Formula; Symmetry; Case; experiment; Method; Result
InGaBP₃; P3m1; -3% uniaxial strain along [0001], other dimensions held; -; HSE06; theoretical electronic band gap 0.9 eV
InAl₄N₅; Imm2; -2% biaxial strain in the (001) plane; Al0.8In0.2N (alloy, P63mc): band gap = 4.44 eV (film, in the basal plane, 300 K, spectroscopic ellipsometry); r2SCAN; theoretical minimum direct band gap 2.697 eV
Cd₆HfO₈; Fm3̄m; -; -; r2SCAN; "volumetric mass density 7.875 g/cm³; mean NN distance 2.231 Å; lattice parameter a 9.388 Å; ⟨dNN⟩ (Cd site, 6-fold coordination) 2.356 Å"
LaPdAuZn; R3m; -; -; SevenNet-l3i5 (machine-learned potential); compression modulus 82 GPa
TiRu₂RhAl₂; Cmmm; -; -; optB86b-vdW; DOS near EF (about ±0.2 eV) 0.400 states/eV per atom
Co₅NiAl₂; I4/mmm; -; -; optB88-vdW; "DOS near EF (about ±0.4 eV) 1.365 states/eV per atom; spin polarization around the Fermi energy -63.28 %; largest single-site spin moment (m_max) 1.316 μ_B"
RbCN; Pmmn; -; -; HSE06; theoretical electronic band gap 6.9 eV
MoVTe4; P-6m2; -3% uniaxial strain along [1-100]; -; optB88-vdW; net spin moment 0.2 μ_B/atom
YZr3; P-6m2; -; -; r2SCAN; formation energy per atom 0.1 eV/atom
CdMgSe2; P4/mmm; on the lattice of CdMgS2; -; LDA; lowest zone-center optical phonon frequency (negative if imaginary) 35.74 1/cm
NiAg₇; Fm3̄m; -; -; LAK; formation energy per atom 0.1 eV/atom
CaMg₂Sb₂; P3̄m1; -; volume = 28.51 Å³/atom (diffraction); PBEsol; mean atomic volume 28 Å3/atom